First-principles data

GGA-PBE predicts that TaLaBa2O6 (R-3) has a calculated direct gap Eg,dir of 3.753 eV. GGA-PBEsol predicts that double perovskite WCoBa2O6 (biaxially strained by +0.75% in the (001) plane) has an atomic volume of 13.0 Å3/atom. Measurements on unstrained WCoBa2O6 (Fm-3m) find a volume of 13.30 Å³/atom (diffraction). GGA-PBE gives Ti2SrCaO6 (P4mm) (biaxially strained by -3% in the (001) plane) a strain perpendicular to the (001) plane of 12.13 %. r²SCAN predicts that Cd5ZnS3Se3 (P3m1) has a heat of formation of -0.77 eV/atom. SCAN predicts that Si5C4Ge (Imm2) (biaxially strained by -1.5% in the (001) plane) has a DOS near EF (about ±0.2 eV) of 0.083 states/eV per atom. DFT-LDA gives ScLaCaO4 (I4mm) a heat of formation of -2.99 eV/atom. GGA-PBE predicts that Ru3VZr2Si3 (Amm2) (biaxially strained by -2.4% in the (001) plane) has an a-axis lattice constant of 3.584 Å, a length of lattice vector b of 10.93 Å, a lattice parameter c of 6.807 Å, a D_calc of 7.732 g/cm3, a nearest-neighbor distance averaged over all atoms of 2.513 Å and a shortest bond length from Ru to its first coordination sphere of 2.359 Å. GFN1-xTB (tight binding) gives a sheet of NbWS2Se2 (+1% uniaxial strain along a shortest lattice vector, other dimensions held) a DOS near EF (about ±0.2 eV) of 0.764 states/eV per atom, a total energy per atom referenced to zero strain of 0.835 meV atom⁻¹ and a σ2D (uniaxial, tensile positive) of 0.728 N/m.